DFT results

Bi2O2ICl (space group Pmma), temperature: 300 / Boltzmann equation in r2SCAN+rVV10 / r2SCAN BTE lattice thermal conductivity at room temperature, averaged over x, y and z 2.76 W m-1 K-1 / lattice contribution to the thermal conductivity along the least conducting axis at room temperature, calculated by solving the BTE with the r²SCAN functional 0.41 W m-1 K-1 / maximum-to-minimum directional phonon thermal conductivity ratio at room temperature from vdW-corrected r²SCAN 9.9 / mode-averaged phonon linewidth normalized by frequency at room temperature in r2SCAN with van der Waals corrections 3.8 % / ratio of coherence conductivity κ_c to total lattice thermal conductivity κ_L at room temperature (BTE with the r2SCAN functional) 6.00 %
Ga2SbP (space group I-42d), temperature: 300 / Boltzmann equation in r2SCAN+rVV10 / r2SCAN BTE lattice thermal conductivity at room temperature, averaged over x, y and z 27.93 W m-1 K-1 / lattice contribution to the thermal conductivity along the least conducting axis at room temperature, calculated by solving the BTE with the r²SCAN functional 25.35 W m-1 K-1 / max/min LTC anisotropy at room temperature (DFT-r2SCAN + BTE) 1.15 / average relative linewidth ⟨Γ/ω⟩ at room temperature from the r2SCAN phonon Boltzmann equation 0.45 % / ratio of coherence conductivity κ_c to total lattice thermal conductivity κ_L at room temperature (BTE with the r2SCAN functional) 0.48 %
thortveitite (Sc2Si2O7) (space group C2/m), temperature: 300 / Boltzmann equation in r2SCAN / r2SCAN BTE lattice thermal conductivity at room temperature, averaged over x, y and z 10.05 W m-1 K-1 / lattice contribution to the thermal conductivity along the least conducting axis at room temperature, calculated by solving the BTE with the r²SCAN functional 8.83 W m-1 K-1 / max/min LTC anisotropy at room temperature (DFT-r2SCAN + BTE) 1.29 / average relative linewidth ⟨Γ/ω⟩ at room temperature from the r2SCAN phonon Boltzmann equation 1.75 % / ratio of coherence conductivity κ_c to total lattice thermal conductivity κ_L at room temperature (BTE with the r2SCAN functional) 4.11 % [measured: thermal conductivity = 9.3 W/(m K) (polycrystal, 295 K, steady-state thermoreflectance)]
Au3TaTe4 (space group P-43m), temperature: 300 / Boltzmann equation in r2SCAN+rVV10 / r2SCAN BTE lattice thermal conductivity at room temperature, averaged over x, y and z 1.83 W m-1 K-1 / lattice contribution to the thermal conductivity along the least conducting axis at room temperature, calculated by solving the BTE with the r²SCAN functional 1.83 W m-1 K-1 / max/min LTC anisotropy at room temperature (DFT-r2SCAN + BTE) 1.00 / average relative linewidth ⟨Γ/ω⟩ at room temperature from the r2SCAN phonon Boltzmann equation 2.93 % / ratio of coherence conductivity κ_c to total lattice thermal conductivity κ_L at room temperature (BTE with the r2SCAN functional) 2.66 %
Mg3ZnO4 (space group Pm-3m), temperature: 300, grain: 20 / Boltzmann equation in r2SCAN / r2SCAN BTE lattice thermal conductivity at room temperature, averaged over x, y and z 23.26 W m-1 K-1 / lattice contribution to the thermal conductivity along the least conducting axis at room temperature, calculated by solving the BTE with the r²SCAN functional 23.26 W m-1 K-1 / max/min LTC anisotropy at room temperature (DFT-r2SCAN + BTE) 1.00 / average relative linewidth ⟨Γ/ω⟩ at room temperature from the r2SCAN phonon Boltzmann equation 1.52 % / ratio of coherence conductivity κ_c to total lattice thermal conductivity κ_L at room temperature (BTE with the r2SCAN functional) 2.69 % / average lattice thermal conductivity at room temperature for a grain size of 20 nm (r2SCAN) 7.2 W m-1 K-1
NaAgZn4Sc2O8 (space group R-3m), temperature: 300 / Boltzmann equation in r2SCAN / r2SCAN BTE lattice thermal conductivity at room temperature, averaged over x, y and z 12.90 W m-1 K-1 / lowest directional κ_L at room temperature (r2SCAN) 5.42 W m-1 K-1 / lattice thermal conductivity anisotropy κ_max/κ_min at room temperature (r2SCAN) 3.1 / mean relative phonon linewidth at room temperature (r2SCAN) 1.8 % / ratio of coherence conductivity κ_c to total lattice thermal conductivity κ_L at room temperature (BTE with the r2SCAN functional) 2.32 %
HgCd2ZnSb4 (space group P21), temperature: 300 / Boltzmann equation in r2SCAN / r2SCAN BTE lattice thermal conductivity at room temperature, averaged over x, y and z 0.33 W m-1 K-1 / lattice contribution to the thermal conductivity along the least conducting axis at room temperature, calculated by solving the BTE with the r²SCAN functional 0.33 W m-1 K-1 / max/min LTC anisotropy at room temperature (DFT-r2SCAN + BTE) 1.05 / average relative linewidth ⟨Γ/ω⟩ at room temperature from the r2SCAN phonon Boltzmann equation 7.67 % / ratio of coherence conductivity κ_c to total lattice thermal conductivity κ_L at room temperature (BTE with the r2SCAN functional) 42.57 %
chalcopyrite AgInS2, temperature: 300 / Boltzmann equation in r2SCAN+rVV10 / r2SCAN BTE lattice thermal conductivity at room temperature, averaged over x, y and z 0.70 W m-1 K-1 / lattice contribution to the thermal conductivity along the least conducting axis at room temperature, calculated by solving the BTE with the r²SCAN functional 0.70 W m-1 K-1 / max/min LTC anisotropy at room temperature (DFT-r2SCAN + BTE) 1.01 / average relative linewidth ⟨Γ/ω⟩ at room temperature from the r2SCAN phonon Boltzmann equation 3.58 % / ratio of coherence conductivity κ_c to total lattice thermal conductivity κ_L at room temperature (BTE with the r2SCAN functional) 16.87 %
LaNdAl2O6 (space group R32), temperature: 300 / Boltzmann equation in r2SCAN / r2SCAN BTE lattice thermal conductivity at room temperature, averaged over x, y and z 6.92 W m-1 K-1 / lowest directional κ_L at room temperature (r2SCAN) 6.20 W m-1 K-1 / max/min LTC anisotropy at room temperature (DFT-r2SCAN + BTE) 1.37 / average relative linewidth ⟨Γ/ω⟩ at room temperature from the r2SCAN phonon Boltzmann equation 2.30 % / ratio of coherence conductivity κ_c to total lattice thermal conductivity κ_L at room temperature (BTE with the r2SCAN functional) 10.00 %
ZnRh2O4 spinel, temperature: 300 / Boltzmann equation in r2SCAN / r2SCAN BTE lattice thermal conductivity at room temperature, averaged over x, y and z 52.62 W m-1 K-1 / lattice contribution to the thermal conductivity along the least conducting axis at room temperature, calculated by solving the BTE with the r²SCAN functional 52.62 W m-1 K-1 / max/min LTC anisotropy at room temperature (DFT-r2SCAN + BTE) 1.00 / average relative linewidth ⟨Γ/ω⟩ at room temperature from the r2SCAN phonon Boltzmann equation 0.34 % / ratio of coherence conductivity κ_c to total lattice thermal conductivity κ_L at room temperature (BTE with the r2SCAN functional) 0.78 %
Ag2Te17 (space group C2), temperature: 300 / Boltzmann equation in r2SCAN+rVV10 / r2SCAN BTE lattice thermal conductivity at room temperature, averaged over x, y and z 0.54 W m-1 K-1 / lattice contribution to the thermal conductivity along the least conducting axis at room temperature, calculated by solving the BTE with the r²SCAN functional 0.44 W m-1 K-1 / max/min LTC anisotropy at room temperature (DFT-r2SCAN + BTE) 1.58 / average relative linewidth ⟨Γ/ω⟩ at room temperature from the r2SCAN phonon Boltzmann equation 5.68 % / ratio of coherence conductivity κ_c to total lattice thermal conductivity κ_L at room temperature (BTE with the r2SCAN functional) 30.74 %
ZnGaGeN3 (space group Cm), temperature: 300, grain: 20 / Boltzmann equation in r2SCAN / r2SCAN BTE lattice thermal conductivity at room temperature, averaged over x, y and z 73.52 W m-1 K-1 / lattice contribution to the thermal conductivity along the least conducting axis at room temperature, calculated by solving the BTE with the r²SCAN functional 67.85 W m-1 K-1 / max/min LTC anisotropy at room temperature (DFT-r2SCAN + BTE) 1.17 / average relative linewidth ⟨Γ/ω⟩ at room temperature from the r2SCAN phonon Boltzmann equation 0.48 % / ratio of coherence conductivity κ_c to total lattice thermal conductivity κ_L at room temperature (BTE with the r2SCAN functional) 0.14 % / average lattice thermal conductivity at room temperature for a grain size of 20 nm (r2SCAN) 10.4 W m-1 K-1
Rb2Na2Sn2Sb2BrCl (space group R3m), temperature: 300 / Boltzmann equation in r2SCAN+rVV10 / r2SCAN BTE lattice thermal conductivity at room temperature, averaged over x, y and z 0.89 W m-1 K-1 / lattice contribution to the thermal conductivity along the least conducting axis at room temperature, calculated by solving the BTE with the r²SCAN functional 0.57 W m-1 K-1 / max/min LTC anisotropy at room temperature (DFT-r2SCAN + BTE) 1.85 / average relative linewidth ⟨Γ/ω⟩ at room temperature from the r2SCAN phonon Boltzmann equation 5.58 % / ratio of coherence conductivity κ_c to total lattice thermal conductivity κ_L at room temperature (BTE with the r2SCAN functional) 13.24 %
Al2SbTe (space group P-3m1), temperature: 300 / Boltzmann equation in r2SCAN+rVV10 / r2SCAN BTE lattice thermal conductivity at room temperature, averaged over x, y and z 14.24 W m-1 K-1 / lattice contribution to the thermal conductivity along the least conducting axis at room temperature, calculated by solving the BTE with the r²SCAN functional 1.82 W m-1 K-1 / maximum-to-minimum directional phonon thermal conductivity ratio at room temperature from vdW-corrected r²SCAN 11.2 / mode-averaged phonon linewidth normalized by frequency at room temperature in r2SCAN with van der Waals corrections 0.6 % / ratio of coherence conductivity κ_c to total lattice thermal conductivity κ_L at room temperature (BTE with the r2SCAN functional) 0.00 %
Th2Pa2O9 (space group P-3m1), temperature: 300 / Boltzmann equation in r2SCAN / r2SCAN BTE lattice thermal conductivity at room temperature, averaged over x, y and z 5.88 W m-1 K-1 / lowest directional κ_L at room temperature (r2SCAN) 4.22 W m-1 K-1 / lattice thermal conductivity anisotropy κ_max/κ_min at room temperature (r2SCAN) 1.6 / mean relative phonon linewidth at room temperature (r2SCAN) 2.5 % / ratio of coherence conductivity κ_c to total lattice thermal conductivity κ_L at room temperature (BTE with the r2SCAN functional) 10.85 %